Q: What does DFT (r2SCAN) give for Cu₉Mn₃La₂As₇ (space group P6̄, No. 174)?
A: The V/N is 16 Å³/atom.
In experiments on it, the volume is 16.37 Å³/atom (173 K, diffraction).

Task: estimate the DFT (r2SCAN) result for Ti2Mn4Al3 (space group I4/mmm).
Answer: V/N 15 Å³/atom

Q: What does DFT (r2SCAN) give for Mn₃VP₄ (space group Pm, No. 6)?
A: The V/N is 13 Å³/atom.

Q: What does rev-vdW-DF2 give for 2Ha-TaSe₂?
A: The V/N is 22 Å³/atom.
In the lab, it shows a volume of 21.58 Å³/atom (diffraction).

Q: What does DFT (r2SCAN) give for Co₃Zn₂O₈ (space group P6₃mc, No. 186)?
A: The V/N is 10 Å³/atom.

Q: What does DFT (r2SCAN) give for IrFe₇ (space group Im3̄m, No. 229)?
A: The V/N is 12 Å³/atom.

Task: estimate the DFT (r2SCAN) result for Al₅Mn₃ (space group P4/mmm, No. 123).
Answer: V/N 14 Å³/atom

Task: estimate the DFT (r2SCAN) result for ScYO₃ (space group Ibca, No. 73).
Answer: V/N 13 Å³/atom

Task: estimate the DFT (r2SCAN) result for VNa₃O₄ (space group Pmn2₁, No. 31).
Answer: V/N 15 Å³/atom

Task: estimate the DFT (r2SCAN) result for ZrTi3As4 (space group P3m1).
Answer: V/N 18 Å³/atom

Q: What does DFT (r2SCAN) give for A15 V3Ge (space group Pm-3n)?
A: The V/N is 13 Å³/atom.
Experiment gives it a volume of 13.65 Å³/atom (diffraction).

Task: estimate the DFT (r2SCAN) result for Ag (space group Fm-3m).
Answer: V/N 17 Å³/atom
In the lab, Ag (Fm-3m) shows a volume of 17.06 Å³/atom (diffraction).